First-principles data

crystal & space group & system & experiment & functional & remark & result \\
\hline
intermetallic AlCu(101̄0) & No. 166 & 6.4 Å thick layer & - & PET-OMat-S (machine-learned potential) & - & surface energy 1.05 J/m2 \\
Ga₂Al₂AsSb₃ & No. 8 & - & - & DFT-PBEsol & - & formation energy -0.17 eV/atom \\
Al₄PAs₃ & No. 8 & neutral arsenic vacancy (site 4 of 4), 32-atom cell, chemical potentials of the pure elements & - & MACE-MPA-0 (machine-learned potential) & - & formation energy 3.43 eV \\
BiSb3Se2Te4 & - & neutral Te vacancy (site 1 of 4) in a sheet, 20-atom cell & - & DFT-PBE & - & height between the outermost atoms 7.095 Å; mean outward shift of the defect site's first shell of neighbours -0.080 Å; largest shift of a host atom 0.322 Å \\
Te(100) & No. 65 & 9.0 Å thick layer & Te (phase not stated): work function 4.95 eV (listed as electronic, not thermal, work function) & optB88-vdW & - & work function 5.07 eV \\
orthorhombic NiGe(100) & No. 62 & 5.3 Å thick layer & - & DFT-PBE & - & work function 4.37 eV \\
TaN (tantalum nitride) & No. 187 & - & - & DFT-PBE & - & density of states within about 0.2 eV of the Fermi level 0.035 states/eV per atom \\
B20 NiSi & P213 & (001) surface, 4.5 Å film & - & optB86b-vdW & - & density of states within about 0.2 eV of the Fermi level 0.417 states/eV per atom \\
Hf₂Pt₂Se₇S & - & nanosheet & - & DFT-HSE06 & doubtful & ionization potential 5.79 eV \\
ZrTiO₄ (zirconium titanium oxide) & No. 13 & - & ZrTiO4 (alloy, Pbcn): formation enthalpy -2024 kJ/mol (298.15 K, oxide-melt solution calorimetry) & DFT-PBEsol & - & formation energy -3.32 eV/atom \\
wurtzite LiBr & P63mc & neutral Br vacancy, 36-atom cell, Li-rich & - & DFT-PBEsol & - & formation energy 0.94 eV \\
β-Si₃N₄(0001) & - & 7.3 Å thick layer & - & DFT-PBEsol & - & ionization potential 5.82 eV \\